First-principles data

ordered Hg₀.₅Zn₀.₅Se₀.₅Te₀.₅ (space group R3m), under uniaxial strain of +2% in the [112̄0] direction by DFT-r2SCAN => lowest optical-branch frequency at the BZ center (negative for an imaginary mode) 28.48 cm⁻¹
ScCo₃B₂ (space group P6/mmm), (112̄0)-plane biaxial strain: -1.5% by DFT-PBE => atomic volume 10.0 Å^3/atom [experimental value: unstrained ScCo3B2 (P6/mmm): volume = 10.27 Å³/atom (diffraction)]
CsKHfF₆ (space group P3m1), (0001)-plane biaxial strain: -2.4% by DFT-PBE => ΔE vs. the undeformed cell 3.104 meV per atom, average in-plane stress (σxx + σyy)/2 (tensile > 0) -1.171 GPa
tetragonal SrC2 (space group I4/mmm), +1% uniaxial strain along [001] by DFT-PBE => ΔE vs. the undeformed cell 0.688 meV per atom, uniaxial tensile stress (negative in compression) 1.601 GPa
ordered SrZr₀.₅Ti₀.₅O₃ (space group I4/m) by DFT-PBEsol (remark: without LO-TO splitting) => maximum zone-center phonon frequency (no LO-TO splitting) 807 cm⁻¹
ordered Hf₀.₂₅Zr₀.₅Ti₀.₂₅N (space group Imm2) by DFT-PBE => cell parameter a 3.129 Å, cell parameter along the b axis 10.81 Å, cell length c 5.410 Å, density 8.439 g/cm^3, mean nearest-neighbor separation 2.231 Å, shortest Ti nearest-neighbour distance 2.217 Å
SrFe₂SnO₆ (space group P4/mmm) by DFT-r2SCAN => spin polarization near the Fermi level 25.23 %, largest local spin magnetic moment μ_spin 3.331 Bohr magnetons
Ta₂WPtSi₄ (space group Pm) by PET-OMat-S (machine-learned potential) => atomic volume 15.1 Å^3/atom
WTaS₃Se (space group P3m1), constrained to the WReS₃Se lattice by PBE+D3(BJ) => density of states within about 0.2 eV of the Fermi energy 0.534 states/eV per atom
SrAl₂PbO₆ (space group P4/mmm), under 2 GPa by DFT (LDA) => atomic volume 10.3 Å^3/atom
ordered AlTe₀.₂₅Se₀.₂₅S₀.₅ (space group P3m1) by SevenNet-l3i5+D3(BJ) (machine-learned potential) => enthalpy of formation -0.65 eV per atom
BaMnNiF7 (space group C2) by PBE+U => magnetic moment per atom 0.20 Bohr magnetons per atom
hexagonal TiB₂ by DFT-PBE => atomic volume 8.6 Å^3/atom [experimental value: volume = 8.55 Å³/atom (diffraction)]
ordered TiMoS₁.₅Se₂.₅ (space group P3m1), constrained to the W₂Mo₂S₃Se₅ lattice by DFT-PBEsol => density of states within about 0.4 eV of the Fermi energy 0.309 states/eV per atom
MgZn₂O₃ (space group P3̄m1) by DFT-PBE (remark: without LO-TO splitting) => maximum zone-center phonon frequency (no LO-TO splitting) 542 cm⁻¹
ordered Cd₀.₅Zn₀.₅Se₀.₅Te₀.₅ (space group Pmm2), (001)-plane biaxial strain: +1% by DFT (LDA) => lowest optical-branch frequency at the BZ center (negative for an imaginary mode) 47.53 cm⁻¹
Pb₂ZrSnO₆ (space group Pmm2), (001)-plane biaxial strain: -0.5% by HSE06@PBE => computed direct gap Eg,dir 3.496 eV
InAl₂Sb₂As (space group P3m1), under 6 GPa by DFT (LDA) => atomic volume 25.7 Å^3/atom
Pb₂Ti₂Te₅ (space group P3̄m1) by r2SCAN+rVV10 => computed bandgap energy 0.00 eV
LiZr2S4 (space group C2/m), -2.4% biaxial strain in the (100) plane by DFT-r2SCAN => cell parameter a 14.11 Å, cell parameter along the b axis 3.536 Å, cell length c 6.137 Å, density 3.815 g/cm^3, mean nearest-neighbor separation 2.554 Å, shortest S nearest-neighbour distance 2.541 Å
BiFeO₂S (space group P4mm), under uniaxial strain of +3% in the [110] direction by DFT-PBE => largest local spin magnetic moment μ_spin 3.417 Bohr magnetons, ΔE vs. the undeformed cell 7.526 meV per atom, uniaxial tensile stress (negative in compression) 4.823 GPa
ordered Cd₀.₅Zn₀.₅TiO₃ (space group R3) by DFT (LDA) => atomic volume 10.7 Å^3/atom
Sn₂Ge₄Se₃Te₃ (space group Cm) by DFT-PBE => enthalpy of formation -0.24 eV per atom
Ag₂CuIn (space group P3m1) by DFT (LDA) => density of states within about 0.4 eV of the Fermi energy 0.306 states/eV per atom
Ca₂Cr₂O₅ (space group Pbam) by optB88-vdW (remark: not the ground state) => largest local spin magnetic moment μ_spin 2.720 Bohr magnetons
Ru₂CoPtAl₄ (space group Cmmm) by MACE-MPA-0 (machine-learned potential) => enthalpy of formation -0.77 eV per atom
TaTeSe, sheet, constrained to the MoTeSe lattice by DFT-HSE06 (remark: doubtful: this k-mesh is coarse for a metal) => work function Φ 5.03 eV
MgPbBi₂ (space group P4/mmm), +2.4% (001) biaxial strain, out-of-plane dimension fixed by DFT (LDA) => density of states within about 0.2 eV of the Fermi energy 0.497 states/eV per atom, average Fermi velocity 9.091 10⁵ m/s, average in-plane stress (σxx + σyy)/2 (tensile > 0) 2.194 GPa
CuAu-ordered Ga2AsP (space group P-4m2), -3% biaxial strain in the (001) plane by PET-OMat-S+D3(BJ) (machine-learned potential) => ΔE vs. the undeformed cell 15.36 meV per atom, average in-plane stress (σxx + σyy)/2 (tensile > 0) -3.993 GPa
TiTaSiGe (space group Pmmm) by DFT-r2SCAN => longest center-to-vertex distance in the Ta coordination polyhedron 2.966 Å
CaMg₂Br₆, sheet by DFT-PBEsol => enthalpy of formation -1.82 eV per atom
zinc-blende MnN (space group F-43m), +2% biaxial strain in the (110) plane, other dimensions held by PET-OMat-S (machine-learned potential) (remark: without LO-TO splitting) => maximum zone-center phonon frequency (no LO-TO splitting) 531 cm⁻¹